DFT results

Mg4TaNbN6 [Cm] (at 5 GPa) was studied in r2SCAN, where its volume equals 11.9 Å³/atom.
B1 K1 Li2 P2 [I4/mmm] was studied in PET-OMat-S (machine-learned potential), where its volume equals 20.8 Å³/atom.
Within optB86b-vdW, B2 Co2 Nb1 [Fmmm] is found to have a volume of 9.6 Å³/atom.
Within rev-vdW-DF2, MoPt2-type VPt2 [Immm] is found to have a volume of 14.5 Å³/atom. Measurements on it find a volume of 14.39 Å³/atom (diffraction).
Ag4 Ca1 Sb2 [R-3m] was studied in PBEsol, where its volume equals 21.3 Å³/atom.
Within PET-OMAD-S (machine-learned potential), barium zincate (BaZnO₂) [Cmcm] (-1% (001) biaxial strain) is found to have a volume of 15.0 Å³/atom. Experiment gives unstrained BaZnO2 (P3121) a volume of 17.00 Å³/atom (diffraction).
CsKAgSb [P21/m] was studied in r2SCAN, where its volume equals 38.0 Å³/atom.
Within r2SCAN, strontium orthostannate (Sr₂SnO₄) [Cmce] is found to have a volume of 14.9 Å³/atom.
Within vdW-DF-C09, Cs2 Pb1 Sb2 [Ibam] is found to have a volume of 46.7 Å³/atom.
In1 S1 Sb3 Se4 Te1 [Cm] was studied in r²SCAN+D3(BJ), where its volume equals 27.8 Å³/atom.
Cu1 La1 Lu2 [P4mm] was studied in r2SCAN, where its volume equals 26.7 Å³/atom.
La2Pd2SnAs [P-6m2] was studied in PET-OMAD-S (machine-learned potential), where its volume equals 23.4 Å³/atom.
AuCuCl6 [R-3] was studied in HISS, where its volume equals 22.6 Å³/atom.
Within optB86b-vdW, Sc2Si [P-62m] is found to have a volume of 19.9 Å³/atom.
Cd1 Mg2 Nd1 [Fm-3m] was studied in HSE06, where its volume equals 25.5 Å³/atom.
Within HSE06, Cr2 Hf1 Mo2 Zr1 [Imm2] is found to have a volume of 16.3 Å³/atom.
Ge4 S1 Se1 Te2 [R-3m] was studied in PBEsol, where its volume equals 22.9 Å³/atom.
Cu3AsSe4 [I-42m] was studied in HSE06, where its volume equals 21.6 Å³/atom.
La2SrSnO6 [R-3] was studied in LDA, where its volume equals 15.0 Å³/atom.
CaF2 [Fm-3m] (-1.5% uniaxial strain along [111]) was studied in PET-OMAD-S (machine-learned potential), where its volume equals 13.2 Å³/atom. Measurements on unstrained CaF2 (Fm-3m) find a volume of 13.59 Å³/atom (298 K, diffraction).
Within MACE-MPA-0 (machine-learned potential), Ag2LaYSe4 [P2/m] is found to have a volume of 25.6 Å³/atom.
NaLiBe2P2 [P-3m1] was studied in r²SCAN+rVV10, where its volume equals 15.4 Å³/atom.
ZrTiSi [I4/mmm] was studied in HISS, where its volume equals 17.3 Å³/atom.
P2 Ta1 V1 [P-3m1] was studied in PET-OMat-S (machine-learned potential), where its volume equals 14.6 Å³/atom.
Within r²SCAN+D3(BJ), O4 Y2 Zn1 [Fd-3m] is found to have a volume of 14.1 Å³/atom.
Within B1WC, Cs3 H1 O4 S1 [P-43m] is found to have a volume of 23.1 Å³/atom.
lonsdaleite (C) [P63/mmc] (started as lonsdaleite) was studied in r²SCAN+rVV10, where its volume equals 5.7 Å³/atom. Experiment gives C (P63/mmc) a volume of 5.66 Å³/atom (diffraction).
Au2 Hg1 S3 Si1 Te1 [Cm] (+1.5% (001) biaxial strain) was studied in SCAN+rVV10, where its volume equals 24.1 Å³/atom.
Within PBEsol, Ag2 Ni1 Si1 [I4/mmm] is found to have a volume of 14.1 Å³/atom.
Ir1 Rh1 [Pmmn] was studied in r2SCAN, where its volume equals 13.9 Å³/atom.
Pd1 Pt7 Si4 [I-42m] was studied in PET-OMat-S (machine-learned potential), where its volume equals 15.7 Å³/atom.
Within PBEsol, BaZn4Si3 [P4/mmm] is found to have a volume of 18.4 Å³/atom.